First-principles data

vdW-DF3-opt2 run on Pd₂Ga (space group #62) finished: length of lattice vector a = 5.528 Å, length of lattice vector b = 4.071 Å, c lattice constant = 7.833 Å; vs experiment: a = 5.483, b = 4.056, c = 7.786 Å (295 K, diffraction, on the paper's own axes)
rVV10 run on α-trilithium nitride finished: length of lattice vector a = 3.631 Å, c lattice constant = 3.859 Å; vs experiment: a = 3.665, c = 3.889 Å
r2SCAN meta-GGA run on L12 LuPd₃ finished: length of lattice vector a = 4.049 Å; vs experiment: a = 4.036 Å (diffraction)
HSEsol run on GdPd (space group #63) finished: length of lattice vector a = 3.733 Å, length of lattice vector b = 10.423 Å, c lattice constant = 4.589 Å; vs experiment: a = 3.736, b = 10.55, c = 4.548 Å (diffraction, on the paper's own axes)